[MACE-MPA-0 (machine-learned potential)] WMo (Cmme): atomic volume = 15.9 A^3/atom
[AM05] hexagonal MnFeP (P6̄2m): density of states N(E) averaged over approximately EF ± 0.2 eV = 0.682 states/eV per atom, spin polarisation in the vicinity of the Fermi level = -73.40 %, max. atomic spin moment ms = 2.728 Bohr magnetons; vs experiment: MnFeP (Pnma): ordered moment = 2.6 μB (for Mn)
[EAM (force field)] β-nickel monoaluminide: atomic volume = 13.3 A^3/atom; vs experiment: volume = 11.96 Å³/atom (diffraction)
[rev-vdW-DF2] Pb2Sc2Se5 (P3m1), P3m1 order with 43% unlike pairs: atomic volume = 26.9 A^3/atom
[PET-OMAD-S (machine-learned potential)] Zr₂Rh₄AlPb (R3̄m): lowest ω_opt(Γ) (< 0 if imaginary) = 66.14 cm⁻¹
[r2SCAN+D3(BJ)] Sn₅MgO₆ (P4mm): hole effective mass (harmonic mean over directions) = 1.347 m0
[DFT (PBEsol)] InSbTe3, sheet, +2% uniaxial strain along a shortest lattice vector, other dimensions held: theoretical energy gap = 0.41 eV
[GFN1-xTB (tight binding)] Ge₃Si₅ (Cm), +3% strain applied along the [100] axis: total energy per atom referenced to zero strain = 7.384 meV/atom, uniaxial normal stress (compression negative) = 3.435 GPa
[DFT (PBEsol)] Si₇C (Amm2), ε_biax = -2.4% in the (001) plane: density of states N(E) averaged over approximately EF ± 0.2 eV = 0.095 states/eV per atom
[DFT (PBE)] Zn4SbB3O10 (Cm), +1% uniaxial strain along [100]: unit-cell edge length a = 8.081 angstrom, lattice parameter b = 16.35 angstrom, unit cell dimension c = 3.396 angstrom, mass density = 4.420 g/cm^3, average nearest-neighbour interatomic distance = 1.587 angstrom, shortest bond length from B to its first coordination sphere = 1.376 angstrom
[LAK] InGaAl₂N₄ (Pm), ε_biax = +2.25% in the (010) plane: theoretical direct gap Eg,dir = 2.114 eV
[SevenNet-l3i5 (machine-learned potential)] Mg₂InGa₃O₈ (R3̄m): atomic volume = 11.4 A^3/atom
[PET-OMat-S (machine-learned potential)] Nd₂NiO₄ (I4/mmm), ε_biax = +1% in the (110) plane: atomic volume = 14.2 A^3/atom; vs experiment: unstrained Nd2NiO4 (I4/mmm): volume = 12.96 Å³/atom (diffraction)
[r2SCAN+rVV10] BeLa₂Sb₂Te (P6̄m2): hole effective mass (harmonic mean over directions) = 0.457 m0
[DFT (PBEsol)] Mg₄CdZnAs₄ (Pm), ε_biax = -1% in the (100) plane: longest Cd–neighbour distance in the first coordination sphere = 3.051 angstrom, strain perpendicular to the (100) plane = 0.781 %
[DFT (r2SCAN)] GeBi2Te4, sheet (remark: doubtful): EA = 4.86 eV
[PBE0+D3(BJ)-ATM] AlGaV₂Se₈ (C2), ε_biax = +1.5% in the (001) plane: theoretical energy gap = 1.61 eV
[DFT (PBEsol)] InGa₂Al₃N₆ (Cm): enthalpy of formation = -0.92 eV/atom
[PBE+D3] CdZn2O3 (Cm), +0.75% uniaxial strain along [100]: total energy per atom referenced to zero strain = 0.195 meV/atom, uniaxial normal stress (compression negative) = 0.638 GPa
[DFT (LDA)] hexagonal graphite (carbon), (0001) biaxial strain, ε∥ = +3%, ε⊥ = 0 (remark: doubtful): lowest ω_opt(Γ) (< 0 if imaginary) = -61.02 cm⁻¹
[PET-OMAD-S (machine-learned potential)] MgHfSb2 (R-3m): polycrystalline shear modulus in the Voigt-Reuss-Hill approximation = 20.64 GPa, isotropic Young's modulus in the Voigt–Reuss–Hill (VRH) scheme = 55.86 GPa, elastic stiffness constant C11 = 93.45 GPa, elastic stiffness constant C12 = 37.44 GPa, elastic stiffness constant C13 = 56.72 GPa, elastic stiffness constant C33 = 81.36 GPa
[PBE+D3] MgHgI₄ (P4̄m2): elastic stiffness constant C33 = 16.20 GPa, elastic stiffness constant C44 = 6.41 GPa, νH = 0.340
[rSCAN] YCr5Fe7 (Imm2), -2% biaxial strain in the (001) plane (remark: doubtful): density of states N(E) averaged over approximately EF ± 0.4 eV = 0.849 states/eV per atom, spin polarisation in the vicinity of the Fermi level = 0.65 %, max. atomic spin moment ms = 2.459 Bohr magnetons
[DFT (r2SCAN)] MoHfCN (I4̄m2): enthalpy of formation = -0.87 eV/atom
[DFT (PBE)] Fe₄Ta₂O₉ (P3̄c1), ε_biax = +0.75% in the (0001) plane: atomic volume = 11.3 A^3/atom
[LAK] ZrTiWSi₆ (P2) (remark: doubtful: it includes the strain energy of another functional's geometry): enthalpy of formation = -0.31 eV/atom
[DFT (LDA)] Zn₅S₂SeTe₂ (I4̄m2): B0 = 78 GPa
[PBE+U] Tb₂Zn₂MnO₇ (P4̄2₁m): enthalpy of formation = -2.56 eV/atom
[DFT (PBE)] Lu₂Zr₃Al₃ (Amm2): unit-cell edge length a = 5.041 angstrom, lattice parameter b = 6.287 angstrom, unit cell dimension c = 11.07 angstrom, mass density = 6.668 g/cm^3, average nearest-neighbour interatomic distance = 3.014 angstrom
[DFT (PBEsol)] Hf₃VWC₅ (R3m): theoretical energy gap = 0.00 eV
[WC] diamond-cubic germanium: atomic volume = 23.0 A^3/atom; vs experiment: volume = 22.64 Å³/atom (298 K, diffraction)
[hybrid DFT (HSE06)] wurtzite magnesium telluride (P6₃mc), ε_biax = +0.5% in the (0001) plane: theoretical energy gap = 3.08 eV; vs experiment: unstrained MgTe (β, wurtzite, P63mc): band gap = 3.49 eV (direct)